When Sc6YInO12 (space group R-3) is calculated with LMBJ, the reciprocal of the direction-averaged inverse hole effective mass is 2.748 m₀.
When Ba4N2FI (space group R-3m) is calculated with r2SCAN meta-GGA, the atomic volume is 27.2 Å^3/atom.
When TaW3C2N2 (space group P3m1) is calculated with DFT (PBEsol), the bulk elastic modulus is 385 GPa.
When Hf2TiRh9 (space group P-3m1) is calculated with GAM, the formation energy is -0.63 eV atom⁻¹.
When NiPSe3 (space group C2/m) (+2.4% biaxial strain in the (001) plane) is calculated with HSE12s (remark: not the ground state), the largest atomic spin magnetic moment is 1.650 Bohr magnetons.
We ran r2SCAN meta-GGA on CdS (space group P6_3mc) (remark: without LO-TO splitting) and found that its highest-frequency Γ mode without LO–TO splitting is 296 cm⁻¹. In experiments on CdS (F-43m), the highest zone-centre phonon is 246 cm⁻¹ (film, 4.1 nm, 100 K, in situ resonant Raman).
We ran DFT (PBEsol) on KSrSb (space group P63/mmc) and found that its lowest optical-branch frequency at the BZ center (negative for an imaginary mode) is 69.92 cm⁻¹, its lattice thermal conductivity (κxx + κyy + κzz)/3 at 300 K is 1.597 W m-1 K-1, its κL perpendicular to c at 300 K is 1.565 W m-1 K-1, its lattice thermal conductivity parallel to c (300 K) is 1.662 W m-1 K-1 and its average κL at 300 K (isotopically pure) is 1.605 W m-1 K-1.
We ran HSE06 hybrid DFT on CdZn6Te7 (space group R3m) and found that its computed lowest direct bandgap is 1.925 eV.
When LuPt2Si2 (space group I4/mmm) (on the lattice of LuCr2Si2) is calculated with HSE06 hybrid DFT, the computed bandgap energy is 0.00 eV.
When Zr2MoPd (space group P4/mmm) (in the Ti2MoPd lattice) is calculated with r2SCAN meta-GGA, the electronic density of states near the Fermi level (within about 0.2 eV) is 0.489 states/eV per atom and the average Fermi velocity is 3.878 10⁵ m/s.
We ran HSE06 hybrid DFT on In4Al2NSb3As2 (space group Pm) and found that its computed bandgap energy is 0.00 eV.
We ran DFT (PBEsol) on Cd2Zn2SeTe3 (space group P-4m2) (remark: doubtful) and found that its static dielectric constant ε0 is 12.5.
When SbOCl2Br (space group C2/m) is calculated with PET-OMAD-S+D3(BJ) (machine-learned potential) (remark: without LO-TO splitting), the highest-frequency Γ mode without LO–TO splitting is 746 cm⁻¹.
We ran SCAN on D03-ordered Fe3Al (-1% (001) biaxial strain) and found that its computed bandgap energy is 0.00 eV. As measured, unstrained Fe3Al (Fm-3m) has a band gap of 0 eV (metallic, no gap).
When TiP2O6F2 (space group P-3m1) is calculated with DFT (PBEsol) (remark: doubtful: it includes the strain energy of another functional's geometry), the formation energy is -2.66 eV atom⁻¹.
We ran r2SCAN meta-GGA on TiCoSi (space group P4/nmm) and found that its electronic density of states near the Fermi level (within about 0.4 eV) is 0.644 states/eV per atom and its Γ-point frequency of the computational cell's topmost phonon branch is 430.4 cm⁻¹.
We ran HSE06 hybrid DFT on Hf2TaTiN2 (space group Amm2) (on the lattice of Hf2ZrTiN2) and found that its computed bandgap energy is 0.00 eV.
When KMgP (space group P4/nmm) is calculated with r2SCAN meta-GGA, the lattice thermal conductivity (κxx + κyy + κzz)/3 at 300 K is 4.812 W m-1 K-1, the κL perpendicular to c at 300 K is 6.146 W m-1 K-1, the lattice thermal conductivity parallel to c (300 K) is 2.145 W m-1 K-1 and the average κL at 300 K (isotopically pure) is 4.895 W m-1 K-1.
We ran r2SCAN+SOC on HfNbN2 (space group Pmm2) and found that its formation energy is -1.39 eV atom⁻¹.
We ran DFT (PBEsol) on Ca5Te3SSe (space group Cm) and found that its formation energy is -1.82 eV atom⁻¹.
When AuCuGa2Te4 (space group I-42m) is calculated with PET-MAD-S 1.6+D3(BJ) (machine-learned potential), the atomic volume is 28.2 Å^3/atom.
We ran rVV10 on Cd3InAlS6 (space group R3m) (in the Zn3InAlS6 lattice) (remark: without LO-TO splitting) and found that its highest-frequency Γ mode without LO–TO splitting is 412 cm⁻¹.
We ran DFT (PBEsol) on ScAl4Sb4P (space group I-4) and found that its reciprocal of the direction-averaged inverse hole effective mass is 0.889 m₀, its isotropic shear modulus μ (Hill approximation) is 17.14 GPa, its isotropic Young's modulus in the Voigt–Reuss–Hill (VRH) scheme is 46.62 GPa, its C11 is 71.00 GPa, its C12 is 44.37 GPa and its C13 is 47.75 GPa.
When MgGe2I6 (space group C2/m) is calculated with vdW-DF-C09, the atomic volume is 33.7 Å^3/atom.
When CaCd2ZnSe4 (space group R3m) (at 4 GPa) is calculated with HSE06 hybrid DFT, the computed lowest direct bandgap is 1.878 eV.
We ran r2SCAN meta-GGA on In3As2Sb (space group P3m1) (remark: without LO-TO splitting) and found that its highest-frequency Γ mode without LO–TO splitting is 212 cm⁻¹.
We ran r2SCAN+rVV10 on Mg3Sc3Au2 (space group P-62m) and found that its formation energy is -0.49 eV atom⁻¹.
We ran r2SCAN meta-GGA on Rb2NaGaI4 (space group P2/m) (in the K2NaGaI4 lattice) and found that its computed lowest direct bandgap is 3.400 eV.
We ran r2SCAN meta-GGA on Zn2PN3 (space group Cmc21) (-2% uniaxial strain along [100]) and found that its maximum distance from P to its first-shell neighbors is 1.723 Å and its average transverse strain is 0.511 %.
We ran MACE-MPA-0+D3(BJ) (machine-learned potential) on ZnSiO3 (space group R3c) and found that its bulk elastic modulus is 233 GPa. When ZnSiO3 (ilmenite) is measured, the bulk modulus is 216 GPa (K' assumed 4, static compression XRD).
We ran HSE06 hybrid DFT on Sc2SiGeO7 (space group Cm) (-2.25% biaxial strain in (001), no Poisson relaxation) and found that its computed bandgap energy is 6.75 eV.
When Ta2NbAu6 (space group R-3m) is calculated with LAK, the electronic density of states near the Fermi level (within about 0.4 eV) is 0.320 states/eV per atom.